{"compound": "C₆H₄ClNO", "space_group": "P2₁", "method": "GAM", "remark": "doubtful: it includes the strain energy of another functional's geometry", "formation energy [eV/atom]": -0.06}
{"compound": "La2PdCuO6", "space_group": "R-3", "system": "+3% biaxial strain in the (0001) plane", "method": "PBEsol+DMFT", "largest lasting moment of a d shell in the paramagnet [μB]": 0.822, "largest instantaneous moment of a d shell [μB]": 1.123}
{"compound": "Ni₃AgSn₂Sb", "space_group": "Cm", "system": "under biaxial strain of +3% in the (100) plane, other dimensions fixed", "method": "HISS", "density of states within about 0.2 eV of the Fermi level [states/eV per atom]": 0.281, "energy relative to the unstrained cell [meV/atom]": 22.69, "mean in-plane stress, positive in tension [GPa]": 6.598}
{"compound": "GaAlPAs", "space_group": "Pmm2", "method": "hybrid DFT (HSE06)", "calculated smallest direct gap [eV]": 2.158}
{"compound": "AlAuB₄", "space_group": "P6/mmm", "system": "at 9 gigapascals", "method": "DFT (r2SCAN)", "density of states within about 0.2 eV of the Fermi level [states/eV per atom]": 0.126}
{"compound": "Ba₂SrFeO₆", "space_group": "I4/m", "method": "hybrid DFT (HSE06)", "magnetic moment [μB/atom]": 0.40}
{"compound": "Sc₃CoIn₂", "space_group": "P4/mmm", "system": "at 10 gigapascals", "method": "DFT-PBEsol", "change in volume [%]": -9.008}
{"compound": "orthorhombic Bi2Se3", "space_group": "Pnma", "system": "+0.75% biaxial strain in the (001) plane", "method": "hybrid DFT (HSE06)", "calculated band gap [eV]": 1.47, "measured": "unstrained Bi2Se3 (tetradymite type, R-3m): band gap 0.28 eV"}
{"compound": "Zr₆FeSb₂", "space_group": "P6̄2m", "method": "MACE-MPA-0 (machine-learned potential)", "elastic constant C44 [GPa]": 70.94, "Poisson's ratio (Hill average)": 0.286, "longitudinal speed of sound in a polycrystal [km/s]": 5.061, "transverse speed of sound in a polycrystal [km/s]": 2.770, "elastic Debye temperature [K]": 332.1}
{"compound": "Na₂CoSnSe₄", "space_group": "I4̄", "method": "PBEsol+DMFT", "largest lasting moment of a d shell in the paramagnet [μB]": 2.730, "largest instantaneous moment of a d shell [μB]": 2.793}
{"compound": "Co₂NiCuAl₄", "space_group": "Pmm2", "method": "hybrid DFT (HSE06)", "density of states within about 0.2 eV of the Fermi level [states/eV per atom]": 0.170, "shear modulus (Hill average) [GPa]": 105.8, "Young's modulus (Hill average) [GPa]": 263.5, "Poisson's ratio (Hill average)": 0.246, "longitudinal speed of sound in a polycrystal [km/s]": 7.140, "transverse speed of sound in a polycrystal [km/s]": 4.146}
{"compound": "Ti2Ta5", "space_group": "I4/mmm", "system": "-2.4% biaxial strain in the (100) plane", "method": "DFT (r2SCAN)", "density of states within about 0.2 eV of the Fermi level [states/eV per atom]": 1.576, "energy relative to the unstrained cell [meV/atom]": 12.03, "mean in-plane stress, positive in tension [GPa]": -4.114}
{"compound": "CuInBr₄", "space_group": "C2/m", "system": "-2.4% isotropic strain within the (100) plane", "method": "hybrid DFT (HSE06)", "remark": "doubtful: the differences between the cells may be largely numerical noise or rounding", "calculated band gap [eV]": 1.00}
{"compound": "MgCdBe2S4", "space_group": "P3m1", "method": "DFT (r2SCAN)", "electron effective mass [m_e]": 0.35}
{"compound": "Sr₂Mg₂ZnAu₃Al₄", "space_group": "Cm", "method": "SevenNet-l3i5 (machine-learned potential)", "formation energy [eV/atom]": -0.47}
{"compound": "TaIr₃", "space_group": "I4/mmm", "method": "hybrid DFT (HSE06)", "volume [Å³/atom]": 14.7, "measured": "TaIr3 (Pm-3m): volume 14.67 Å³/atom (diffraction)"}